DFT results

We ran r2SCAN meta-GGA on Ni-site Pt (next to 4 Ir and 8 Ni) in IrNi6Cu (space group P4/mmm) (1 of 24 replaced) (remark: doubtful: it includes the strain energy of another functional's geometry) and found that its ΔE_sub is 0.10 eV.

When Sn3Ge4Si5 (space group Cm) is calculated with DFT-LDA, the density of states N(E) averaged over approximately EF ± 0.4 eV is 0.118 states/eV per atom.

When a neutral Nb vacancy defect (3-fold site) in NbN (space group P-62m) (36-atom host supercell, N-rich regime) is calculated with PET-MAD-S 1.6 (machine-learned potential), the formation energy is 2.24 eV.

We ran HSE06+D3(BJ) on a free-standing 2D crystal of Hf2Ti2VSe10 (space group C2/m) (2L) and found that its calculated Eg is 0.00 eV.

When a (010) slab of Sc5SbSe4 (space group Immm) (d_slab = 9.7 Å) is calculated with BEEF-vdW, the density of states N(E) averaged over approximately EF ± 0.2 eV is 0.804 states/eV per atom.

We ran DFT (PBEsol) on Pt2NiCu5 (space group R3m) and found that its mean atomic volume is 12.4 Å³ per atom.

When O-site S (site 6 of 6) in SrO6Br2 (space group Cc) (1 of 24 replaced) is calculated with HSE06 hybrid DFT (remark: doubtful: it includes the strain energy of another functional's geometry), the ΔE_sub is 2.06 eV.

When a neutral Ba vacancy defect in BaPd2Au4 (space group I4/mmm) (28-atom simulation cell) is calculated with r2SCAN meta-GGA (remark: doubtful), the density of states N(E) averaged over approximately EF ± 0.4 eV is 0.456 states/eV per atom.

We ran HSE06 hybrid DFT on a (11-20) slab of MgCrF6 (space group P312) (d_slab = 12.0 Å) and found that its highest spin magnetic moment among all atomic sites is 1.809 μB.

When a (110) slab of Mg3HfAu4 (space group P4/mmm) (d_slab = 4.6 Å) is calculated with DFT (PBEsol) (remark: doubtful), the density of states N(E) averaged over approximately EF ± 0.2 eV is 0.718 states/eV per atom.

When InGaAsSb (space group P3m1) is calculated with HSE06 hybrid DFT, the calculated largest Eg near the Fermi energy is 0.393 eV and the calculated energy separation between the highest filled and lowest empty states is 0.393 eV.

We ran DFT (PBEsol) on Mo substituting for Ge (site 2 of 2) in 4H-Ge (space group P63/mmc) (1 in 32) and found that its total magnetic moment per cell is 1.998 μB and its highest spin magnetic moment among all atomic sites is 1.284 μB.

When a (100) slab of Mg4CuZn (space group I422) (d_slab = 16.4 Å) is calculated with r2SCAN meta-GGA (remark: doubtful), the density of states N(E) averaged over approximately EF ± 0.2 eV is 0.404 states/eV per atom.

We ran DFT (PBEsol) on Ni10Sn3 (space group P63/m) and found that its formation energy is -0.16 eV atom⁻¹.

We ran r2SCAN meta-GGA on Ca3N2 (space group R-3c) and found that its lattice constant a is 6.160 Å and its c lattice constant is 16.52 Å. Measurements on Ca3N2 (R-3c) find a = 6.199, c = 16.63 Å.

We ran HSE06 hybrid DFT on a neutral H interstitial defect in LaInF6 (space group Fm-3m) (32-atom simulation cell) and found that its calculated largest Eg near the Fermi energy is 6.149 eV, its calculated energy separation between the highest filled and lowest empty states is 6.149 eV, its total magnetic moment per cell is 1 μB and its highest spin magnetic moment among all atomic sites is 0.921 μB.

When Sb-site Bi (site 3 of 3) in Y2ZnSb4 (space group P-4m2) (1 of 16 replaced) is calculated with r2SCAN meta-GGA, the density of states N(E) averaged over approximately EF ± 0.4 eV is 0.281 states/eV per atom.

When a (100) slab of TiVN (space group P4/nmm) (d_slab = 4.5 Å) is calculated with r2SCAN meta-GGA, the density of states N(E) averaged over approximately EF ± 0.2 eV is 0.582 states/eV per atom.

When Mn2Fe2Co3 (space group Imm2) is calculated with r2SCAN meta-GGA (remark: doubtful: it includes the strain energy of another functional's geometry), the formation energy is 0.29 eV atom⁻¹.

When Se-site O in chalcopyrite AgAlSe2 (1 of 16 replaced) is calculated with WC (remark: doubtful: it includes the strain energy of another functional's geometry), the ΔE_sub is -2.18 eV.

When Au-site Cu in La3Au2Ag3 (space group P31m) (1 of 6 replaced) is calculated with DFT (PBEsol), the ΔE_sub is 1.25 eV.

We ran r2SCAN meta-GGA on a neutral Si antisite on the Mn site (next to 9 Mn and 3 Si) in Mn5Si (space group P-62m) (36-atom host supercell, Mn-rich regime) (remark: doubtful: the reference from which the result counts may be unsound) and found that its formation energy is -5.43 eV.

We ran r2SCAN meta-GGA on Co3Se4O10Cl2 (space group C2/m) and found that its lattice constant a is 7.241 Å, its unit-cell edge length b is 13.96 Å and its c lattice constant is 5.863 Å.

When MgCr5Se8 (space group I-4m2) is calculated with SOGGA, the density of states N(E) averaged over approximately EF ± 0.4 eV is 0.304 states/eV per atom, the spin polarization P close to the Fermi level is 97.30 % and the highest spin magnetic moment among all atomic sites is 3.475 μB.